Calculated properties

Compound & Space group & System & experimental value & Theory & Remark & Result \\
\hline
GaAl2AsSb2 & Cm & - & - & PET-MAD-S 1.6 (machine-learned potential) & - & lowest zone-centre optic mode frequency (negative when imaginary) 65.31 1/cm; directionally averaged lattice thermal conductivity κ_L at 300 K 26.36 W m-1 K-1; orientation-averaged phonon thermal conductivity at 300 K for isotopically pure material 26.79 W m-1 K-1 \\
Pd-Au-In-Sn compound Pd2AuInSn & P3m1 & - & - & GGA-PBEsol & - & elastic stiffness coefficient c33 206.1 GPa; elastic stiffness coefficient c44 27.65 GPa; ħω_p (directional average) 6.073 eV; Drude plasma frequency for light polarized in the basal plane 6.668 eV; ω_p ∥ c 4.662 eV; orientationally averaged ρλ figure of merit 11.36 10⁻¹⁶ Ω m² \\
ZnTeO4 & P2/c & - & - & GGA-PBEsol & - & Debye temperature derived from elastic moduli 463.5 K \\
half-Heusler ScNiSb & - & ε_biax = +0.75% in the (001) plane & - & GGA-PBEsol & - & volume 18.5 Å³ per atom \\
InAl2N3 & I-4m2 & -4.5% biaxial strain in the (001) plane, other dimensions held & - & optB88-vdW & doubtful & harmonic average of the effective mass of holes over crystal directions 0.585 m_0 \\
NbZrN2 (niobium zirconium nitride) & P-6m2 & - & - & GGA-PBE & - & volume 11.5 Å³ per atom \\
TaNb2CN2 & P-6m2 & - & - & GGA-PBEsol & - & bulk modulus K 326 GPa \\
KNaTe & P4/nmm & - & - & LDA & - & harmonic average of the effective mass of holes over crystal directions 0.637 m_0 \\
HfPtSi (hafnium platinum silicide) & F-43m & ε_biax = +0.75% in the (111) plane & unstrained HfPtSi (Pnma): volume 15.91 Å³/atom (diffraction) & RPBE & - & volume 19.5 Å³ per atom \\
WVN & P4/nmm & - & - & GGA-PBE & - & D(E) averaged from about 0.2 eV below to about 0.2 eV above E_F 0.433 states/eV per atom \\
GaAl3N4 (gallium aluminum nitride) & P-4m2 & - & - & GGA-PBEsol & - & electron effective mass 0.37 m_0 \\
zinc-blende GaP & F-43m & - & volume 20.24 Å³/atom (diffraction) & PET-OMAD-S (machine-learned potential) & - & volume 20.1 Å³ per atom \\
IrO2 (iridium oxide) & P42/mnm & at p = 9 GPa & - & GGA-PBEsol & - & D(E) averaged from about 0.2 eV below to about 0.2 eV above E_F 0.454 states/eV per atom; G_H 95.47 GPa; aggregate Young's modulus Y (VRH) 262.1 GPa; elastic stiffness coefficient c11 364.0 GPa; elastic stiffness coefficient c12 332.7 GPa; elastic stiffness coefficient c13 259.9 GPa \\
MAX-phase Ti2CGe & - & +0.75% axial strain in the [0001] direction & - & r²SCAN & doubtful & D(E) averaged from about 0.2 eV below to about 0.2 eV above E_F 0.392 states/eV per atom \\
zinc-blende BP & F-43m & - & electron mass 0.67 m_e (zincblende, 300 K) & PBE+D4 & - & electron effective mass 0.30 m_0 \\
AlSb & F-43m & +3% uniaxial strain along [110] & unstrained AlSb (F-43m): volume 28.86 Å³/atom (diffraction) & GGA-PBE & - & volume 30.7 Å³ per atom \\